{"compound": "chalcopyrite AgInTe2", "method": "B3LYP", "volume [Å³ per atom]": 36, "experimental value": "volume = 33.02 Å³/atom (diffraction)"}
{"compound": "ZnCo2O4", "space_group": "Fd-3m", "method": "r²SCAN", "volume [Å³ per atom]": 9}
{"compound": "tetragonal TlS", "space_group": "I4/mcm", "method": "PBE+D3", "volume [Å³ per atom]": 26, "experimental value": "volume = 25.76 Å³/atom (diffraction)"}
{"compound": "α′-NaV2O5", "method": "r²SCAN0", "volume [Å³ per atom]": 12, "experimental value": "volume = 12.25 Å³/atom (295 K, diffraction)"}
{"compound": "Tl2SeO4", "space_group": "Pnma", "method": "rVV10", "volume [Å³ per atom]": 19, "experimental value": "volume = 18.84 Å³/atom (291 K, diffraction)"}
{"compound": "Nb4AlC3", "space_group": "P63/mmc", "method": "optB86b-vdW", "volume [Å³ per atom]": 13}
{"compound": "Na2ZnGe2Se6", "space_group": "I4/mcm", "method": "BEEF-vdW", "volume [Å³ per atom]": 28, "experimental value": "volume = 25.62 Å³/atom (293 K, diffraction)"}
{"compound": "MgCu2", "space_group": "Fd-3m", "method": "GGA-PBE", "volume [Å³ per atom]": 15, "experimental value": "volume = 14.42 Å³/atom (diffraction)"}
{"compound": "chalcopyrite AgGaSe2", "method": "HSE", "volume [Å³ per atom]": 25, "experimental value": "volume = 24.26 Å³/atom (diffraction)"}
{"compound": "Pd2MnSn", "space_group": "Fm-3m", "method": "GGA-PBEsol", "volume [Å³ per atom]": 16, "experimental value": "volume = 16.25 Å³/atom (diffraction)"}
{"compound": "AlB2-type LuB2", "space_group": "P6/mmm", "method": "MS2", "volume [Å³ per atom]": 11, "experimental value": "volume = 11.26 Å³/atom (diffraction)"}
{"compound": "marcasite-type RuSb2", "space_group": "Pnnm", "method": "BLYP", "volume [Å³ per atom]": 23, "experimental value": "volume = 21.05 Å³/atom (diffraction)"}
{"compound": "BaV2O5(SeO3)", "space_group": "Pnma", "method": "r²SCAN+D3", "volume [Å³ per atom]": 14, "experimental value": "volume = 14.02 Å³/atom (296 K, diffraction)"}
{"compound": "BiTeCl", "space_group": "P6_3mc", "method": "GGA-PBEsol", "volume [Å³ per atom]": 33}
{"compound": "V5Si3", "space_group": "I4/mcm", "method": "r²SCAN", "volume [Å³ per atom]": 13, "experimental value": "volume = 13.21 Å³/atom (diffraction)"}
{"compound": "filled skutterudite LaRu4Sb12", "method": "revPBE+D3", "volume [Å³ per atom]": 23}